QSGW run on In₃PAs₂ (Pm), Pm order with 44% unlike pairs (remark: doubtful: the k-mesh, or the interpolation on it, may be too coarse) finished: computed band gap = 0.73 eV; vs experiment: In3PAs2 (alloy, F-43m): band gap = 0.7 eV (0 K, transmission edge and photoluminescence)
hybrid DFT (HSE06) run on Pd₃AuY₂ (P4mm) finished: energy of formation = -0.96 eV/atom
DFT-PBEsol run on In₄PdSc₅ (P4/mmm) finished: lowest optical phonon at the zone centre (negative if imaginary) = 48.39 cm⁻¹
DFT (LDA) run on W₁₇O₄₇ (P2/m) finished: density of states within about 0.4 eV of the Fermi level = 0.216 states/eV per atom
DFT (r2SCAN) run on BiSnCsBr₆ (P-31m) finished: energy relative to the P312 order = 62.01 meV/atom
DFT-PBEsol run on LuF₃ (Pm-3m), +2.4% uniaxial strain along [001], other dimensions held finished: static permittivity = 6.5; vs experiment: unstrained LuF3 (Pnma): static permittivity = 16.11 (along c, 295 K, polarized infrared reflectance)
hybrid DFT (HSE06) run on Ag₆SeO₆ (R-3) (remark: doubtful: it relaxed to a cell whose proportions differ from the given one's by over 8%) finished: computed smallest direct gap = 1.400 eV
r²SCAN+D4 run on C7H7BrN2S (P-1), at 2 GPa finished: mean electron mass = 2.42 m_e
hybrid DFT (HSE06) run on Cu₅Ag₃ (P2/m), +3% biaxial strain in the (001) plane, other dimensions held (remark: doubtful: the k-mesh, or the interpolation on it, may be too coarse) finished: density of states within about 0.2 eV of the Fermi level = 0.224 states/eV per atom
r²SCAN+D3(BJ) run on C10H16N4O4 (P21/c), at 3 GPa finished: computed band gap = 3.40 eV
optB88-vdW run on Nb2Mo3Se10 (Cm) finished: density of states within about 0.4 eV of the Fermi level = 0.320 states/eV per atom
BEEF-vdW run on ordered Cd₀.₈Zn₀.₂S (I-4m2) finished: transverse speed of sound in a polycrystal = 2.026 km/s, elastic Debye temperature = 230.9 K
PET-MAD-S 1.6 (machine-learned potential) run on ZnCd₃S₃Se (P4/mmm) finished: elastic constant C44 = 37.95 GPa, Poisson's ratio (Hill average) = 0.301, longitudinal speed of sound in a polycrystal = 4.669 km/s, transverse speed of sound in a polycrystal = 2.491 km/s, elastic Debye temperature = 305.1 K
PET-OMat-S (machine-learned potential) run on Co₂VTa₃ (Fmm2) finished: volume = 14.9 Å³/atom
hybrid DFT (HSE06) run on Sr₂NI (R-3m) finished: energy of formation = -1.17 eV/atom
DFT-PBEsol run on FeIr₃ (Cmcm), +2% biaxial strain in the (001) plane finished: net moment = 0.00 μB/atom
DFT (r2SCAN) run on GaCo₃Ni₂ (Cmmm) finished: net moment = 1.01 μB/atom
SCAN run on CrBaLi₂O₄ (I-42m), on the lattice of Li2SrCrO4 finished: largest spin moment on one atom = 1.769 μB
DFT (r2SCAN) run on NbY₃O₇ (Cmcm), +0.8% biaxial strain in the (001) plane finished: computed smallest direct gap = 3.458 eV
hybrid DFT (HSE06) run on ZrSi₂ (P6₄22) finished: computed band gap = 0.00 eV; vs experiment: ZrSi2 (phase not stated): band gap = 0 eV (metallic, no gap)
rVV10 run on C6H8N10O10 (P-1), -0.8% biaxial strain in the (010) plane finished: volume = 9.9 Å³/atom; vs experiment: unstrained C6H8N10O10 (P-1): volume = 10.11 Å³/atom (173 K, diffraction)
hybrid DFT (HSE06) run on VZrS₂Se₂ (P-6m2) (remark: doubtful: it includes the strain energy of another functional's geometry) finished: energy of formation = -1.06 eV/atom
MACE-MPA-0 (machine-learned potential) run on GaNiPtCu (P4/nmm) finished: volume = 13.1 Å³/atom
DFT (r2SCAN) run on SnSc₂MgO₆ (R3) finished: lowest optical phonon at the zone centre (negative if imaginary) = 194.9 cm⁻¹